First-principles data

We ran PBEsol, at 300 K with vibrations on Bi₂InNa (P4/mmm) and found that its mean atomic volume at T = 300 K from the PBEsol functional with lattice vibrations is 28.79 Å^3/atom.
We ran PBEsol, at 300 K with vibrations on Zn₃Ho (Pnma) and found that its mean atomic volume at T = 300 K from the PBEsol functional with lattice vibrations is 17.55 Å^3/atom. In experiments on it, the volume is 18.45 Å³/atom (diffraction).
When Ag₃CuMg₅Dy (R3m) is calculated with PBEsol, at 300 K with vibrations, the mean atomic volume at T = 300 K from the PBEsol functional with lattice vibrations is 19.37 Å^3/atom.
We ran PBEsol, at 300 K with vibrations on BeIr₃Zr₃P₂ (P6̄2m) and found that its mean atomic volume at T = 300 K from the PBEsol functional with lattice vibrations is 14.93 Å^3/atom.
When Ho2AlGe2 (P4/mbm) is calculated with PBEsol, at 300 K with vibrations, the mean atomic volume at T = 300 K from the PBEsol functional with lattice vibrations is 20.39 Å^3/atom.
When B2 MgHo is calculated with PBEsol, at 300 K with vibrations, the mean atomic volume at T = 300 K from the PBEsol functional with lattice vibrations is 26.19 Å^3/atom. In experiments on it, the volume is 26.47 Å³/atom (diffraction).
When Hg₃Tm (P6₃/mmc) is calculated with PBEsol, at 300 K with vibrations, the mean atomic volume at T = 300 K from the PBEsol functional with lattice vibrations is 22.37 Å^3/atom.
We ran PBEsol, at 300 K with vibrations on Ba7Ca (Im-3m) and found that its mean atomic volume at T = 300 K from the PBEsol functional with lattice vibrations is 56.39 Å^3/atom.
When CuHf₅Sb₃ (P6₃/mcm) is calculated with PBEsol, at 300 K with vibrations, the mean atomic volume at T = 300 K from the PBEsol functional with lattice vibrations is 19.79 Å^3/atom.
When alpha-Be₁₇Ti₂ is calculated with PBEsol, at 300 K with vibrations, the mean atomic volume at T = 300 K from the PBEsol functional with lattice vibrations is 8.82 Å^3/atom.
We ran PBEsol, at 300 K with vibrations on AlReSc (Imma) and found that its mean atomic volume at T = 300 K from the PBEsol functional with lattice vibrations is 16.99 Å^3/atom.
We ran PBEsol, at 300 K with vibrations on Ga₄Er (Imma) and found that its mean atomic volume at T = 300 K from the PBEsol functional with lattice vibrations is 18.25 Å^3/atom.
We ran PBEsol, at 300 K with vibrations on LaPdGe (Pnma) and found that its mean atomic volume at T = 300 K from the PBEsol functional with lattice vibrations is 21.36 Å^3/atom.
We ran PBEsol, at 300 K with vibrations on lutetium(III) phosphate (Cmcm) and found that its mean atomic volume at T = 300 K from the PBEsol functional with lattice vibrations is 11.64 Å^3/atom. Measurements on LuPO4 (I41/amd) find a volume of 11.40 Å³/atom (diffraction).